DFT results

Q: What does rVV10 give for WMo2Se2Te4 in P-6m2?
A: The mean atomic volume is 25 Å^3/atom.

Task: estimate the HSE06 result for Ta2ZrCN2 in P3m1 (remark: without LO-TO splitting).
Answer: top zone-centre optical mode 644 cm-1

Task: estimate the HSE06 result for Ba₂SiS₄ in Ama2, orthorhombic (constrained to the Sr₂SiS₄ lattice).
Answer: lowest Γ-point phonon frequency excluding acoustic modes (imaginary reported as negative) 41.73 cm-1

Q: What does LDA give for SnS in P3m1, trigonal (+1.5% biaxial strain parallel to (0001))?
A: The mean atomic volume is 25 Å^3/atom.
Experiment gives unstrained SnS (Pnma) a volume of 24.19 Å³/atom (diffraction).

Task: estimate the PET-OMat-S (machine-learned potential) result for Be₄CdTe₅ in I4̄m2, tetragonal (uniaxial [001] strain of -0.8%).
Answer: lowest Γ-point phonon frequency excluding acoustic modes (imaginary reported as negative) 42.10 cm-1

Task: estimate the SCAN+rVV10 result for 2H-AuAlO₂.
Answer: theoretical band gap 0.9 eV

Q: What does HSE03+SOC give for Ni2AgGa in I4/mmm?
A: The theoretical band gap is 0.0 eV.

Q: What does PBEsol give for LuZnGa₃ in I4mm, tetragonal (constrained to the LaZnGa₃ lattice) (remark: doubtful)?
A: The unscreened plasma frequency along c is 4.595 eV.

Q: What does SevenNet-0 (machine-learned potential) give for TaRu₅Si₄ in P4/mmm, tetragonal (-1.5% biaxial strain parallel to (110))?
A: The E(ε) − E(0) is 5.576 meV per atom and the mean biaxial stress (tension positive) is -4.597 GPa.

Task: estimate the r2SCAN result for Ge₄As₇N in R3, rhombohedral (remark: without LO-TO splitting).
Answer: top zone-centre optical mode 487 cm-1

Task: estimate the r2SCAN result for Na2LiSb in P63/mmc.
Answer: directionally averaged hole effective mass (harmonic mean) 0.467 m0

Q: What does r2SCAN give for Ti2Ag2InGa in P-6m2?
A: The DOS within ~0.2 eV of E_F is 0.882 states/eV per atom, the direction-averaged ω_p is 3.916 eV, the ω_p (basal plane) is 2.570 eV, the unscreened plasma frequency along c is 5.726 eV, the orientation-averaged ρλ product is 11.10 10⁻¹⁶ Ω m² and the in-plane ρ_0 × λ (⊥ c) is 24.24 10⁻¹⁶ Ω m².